crystal  space group  case  experiment  functional  remark  highest-frequency Γ mode without LO–TO splitting [1/cm]
NaCl-type CHf  -  -  -  GGA-PBEsol  without LO-TO splitting  452
CVW  Pmn21  -  -  PET-OMAD-S (machine-learned potential)  without LO-TO splitting  720
CNZr3  R3m  -  -  PET-OMat-S (machine-learned potential)  without LO-TO splitting  539
β-cristobalite O2Si  I-42d  -1% uniaxial deformation along [001]  unstrained O2Si (rutile (stishovite), P42/mnm): highest zone-centre phonon = 967 cm⁻¹ (Raman scattering)  GGA-PBEsol  without LO-TO splitting  1110
BeZnS2  R3m  +1% uniaxial strain along [0001]  -  GGA-PBEsol  without LO-TO splitting  565
beta-AgI  P63mc  -  AgI (P63mc): highest zone-centre phonon = 112 cm⁻¹ (nanostructure, Raman scattering)  GGA-PBEsol  without LO-TO splitting  124
HfNTa  P4/nmm  -  -  PET-OMAD-S (machine-learned potential)  without LO-TO splitting  494
L12 AgPt3  Pm-3m  -  -  PET-OMAD-S (machine-learned potential)  without LO-TO splitting  202
CdO  Fm-3m  -1.5% biaxial strain in the (111) plane  unstrained CdO (rocksalt, Fm-3m): highest zone-centre phonon = 262 cm⁻¹ (infrared measurements)  PBE+D3(BJ)  without LO-TO splitting  268
B1 AsSc  -  -1.2% equibiaxial strain in (001)  -  GGA-PBEsol  without LO-TO splitting  266
MoB  I41/amd  -  -  GGA-PBEsol  without LO-TO splitting  672
ordered Zr0.5Hf0.5NbN2  P-6m2  -  -  r²SCAN  without LO-TO splitting  644